Calculated properties

α-cristobalite GeO2 [P41212] | AM05 | volume per atom: 15.6 Å³/atom; vs observed: GeO2 (P42/mnm): volume = 9.23 Å³/atom (diffraction)
trigonal Ge5SnS5Te [P3m1], -3.6% biaxial strain in (0001), no Poisson relaxation | HSE | theoretical band gap: 0.00 eV
thortveitite (Sc2Si2O7) [C2/m] | SCAN+rVV10 | theoretical Eg^dir: 5.165 eV
trigonal tristrontium dibismuthide (Sr3Bi2) [P-3m1] | HSE | theoretical Eg^dir: 0.689 eV
orthorhombic Hf2Ti2CN3 [Pmmm] | LDA | density of electronic states g(E) within roughly 0.2 eV on either side of the Fermi level: 0.341 states/eV per atom
Pb2Be4S3Se3 [P3m1] | HISS+SOC | volume per atom: 21.0 Å³/atom
trigonal Ag2Sn3 [P-3m1] | rev-vdW-DF2 (remark: without LO-TO splitting) | maximum zone-center phonon frequency (no LO-TO splitting): 116 cm⁻¹
tetragonal Ti2ZnPb [P4/mmm] | PET-MAD-S 1.6 (machine-learned potential) | G_Hill: 45.63 GPa | Young's modulus E in the Hill approximation: 118.6 GPa | second-order elastic constant C11: 131.1 GPa | second-order elastic constant C12: 67.44 GPa | second-order elastic constant C13: 87.34 GPa | second-order elastic constant C33: 154.7 GPa
monoclinic Ti4B3C [Cm] | r²SCAN | volume per atom: 10.2 Å³/atom
orthorhombic Ni4AuCuSn2 [Amm2] | HSE | density of electronic states g(E) within roughly 0.2 eV on either side of the Fermi level: 0.356 states/eV per atom
orthorhombic Cr2FeAl [Pmmm], +2.4% biaxial strain in (001), no Poisson relaxation | GGA-PBEsol (remark: doubtful) | mean distance to the closest neighbouring atom: 2.476 Å | minimum distance from Al to its nearest neighbors: 2.476 Å | distance from aluminum to the furthest atom in its first coordination sphere: 2.964 Å
CaF2-type nickel disilicide | HSE | density of electronic states g(E) within roughly 0.2 eV on either side of the Fermi level: 0.236 states/eV per atom | average Fermi velocity: 7.666 10⁵ m/s
KNaIn2IBr3 [Pm] | TASK | hole effective mass (harmonic mean over directions): 1.272 mₑ
pyrite-type tin(IV) oxide | LDA | volume per atom: 10.8 Å³/atom; vs observed: SnO2 (P42/mnm): volume = 11.97 Å³/atom (diffraction)
trigonal MoVS2Se2 [P3m1] | r2SCAN+D3(BJ) | ΔHf: -0.94 eV atom⁻¹
tetragonal Ti2PdFeZn2In2 [P-4m2] | LDA | magnetization M: 0.10 μ_B/atom